Simulation summary

Q: What does GW (G0W0@PBEsol) give for HfZr3O8 in P-4m2 (+1.5% biaxial strain in the (001) plane)?
A: The computed energy band gap is 5.45 eV.

Task: estimate the PBE result for NaAgCl2 in P4/mmm (+0.8% biaxial strain in the (110) plane).
Answer: computed energy band gap 1.28 eV

Task: estimate the rVV10 result for ThCo2Sn2 in P4/nmm, No. 129 (spins alternating (110) planes).
Answer: computed energy band gap 0.00 eV

Task: estimate the LDA result for In10SbP3As6 in P1 (+3% shear strain between [001] and [100]).
Answer: computed energy band gap 0.00 eV

Task: estimate the PBE result for PbHfO3 in Pbam, No. 55 (+1% uniaxial strain along [010]).
Answer: computed energy band gap 2.69 eV
Experiment gives unstrained PbHfO3 (perovskite, Pbam) a band gap of 3.4 eV (optical measurement).

Q: What does revPBE give for Ba2SrTi3O9 in Cmmm, No. 65?
A: The computed energy band gap is 1.88 eV.

Q: What does GW (G0W0@LDA) give for cubic perovskite RbZnF3 (+2% biaxial strain in the (110) plane, other dimensions held)?
A: The computed energy band gap is 7.36 eV.

Task: estimate the PBE0 result for MgHgSe2 in P-4m2, No. 115 (on the lattice of CdHgSe2).
Answer: computed energy band gap 1.89 eV

Task: estimate the r²SCAN result for marcasite RuP2.
Answer: computed energy band gap 0.63 eV
Experiment gives RuP2 (Pnnm) an optical gap of 0.8 eV (300 K, direct).

Task: estimate the PBEsol result for HfZrTi2Si4 in Pm, No. 6 (+1.2% biaxial strain in the (001) plane).
Answer: computed energy band gap 0.00 eV

Task: estimate the rev-vdW-DF2 result for Ge2SbAlS5 in P3m1, No. 156.
Answer: computed energy band gap 0.40 eV

Q: What does PBE+D2 give for ScNiO3 in P4mm, No. 99 (at 1.5 GPa)?
A: The computed energy band gap is 0.00 eV.